Calculated properties

BAl4N2As3 [I-4m2] | r²SCAN | formation energy from the elements: -0.57 eV/atom
trisodium orthovanadate [I-42m] | GGA-PBEsol | lowest q = 0 optical phonon frequency ν_opt (minus sign if imaginary): 131.9 cm⁻¹ | ε_∞ (isotropic average): 2.679 | direction-averaged n(0): 1.637 | Δn (n_e − n_o): -0.003
ScHfO2 [P63/mmc] | LDA | density of states within about 0.2 eV of the Fermi energy: 0.369 states/eV per atom
MoPtAl2 [P4/mmm] | r²SCAN (remark: doubtful: differences from other cells or methods may come from unequal k-meshes, smearings or other settings; without LO-TO splitting) | ω_max(Γ): 362 cm⁻¹
Rh2CoSb [I4/mmm] | r²SCAN | unit cell dimension a: 4.026 angstrom | cell length c: 7.186 angstrom | density ρ: 11.02 g/cm^3 | average nearest-neighbour interatomic distance: 2.698 angstrom; vs experiment: a = 4.04, c = 7.08 Å
Ta5Mo [P4/mmm] | r2SCAN+SOC | mean atomic volume: 17.6 Å^3/atom
MgGa2GeN4 [I-42m], under uniaxial strain of -1.5% in the [001] direction | HSE | mean transverse normal strain: 0.563 %
ordered Mg0.75Zn0.25Se [R-3m] | optB86b-vdW | calculated minimum direct band gap: 1.244 eV
In4GaN5 [R3m] | GGA-PBEsol | bulk modulus B: 142 GPa
RbInC2O6 [R-3] | r2SCAN+D3(BJ) | mean atomic volume: 13.9 Å^3/atom
AlBP2 [P3m1], 6 GPa | r²SCAN | mean atomic volume: 15.2 Å^3/atom
Ca4Te3O [Pm-3m] | LDA | CBM effective mass: 0.32 m0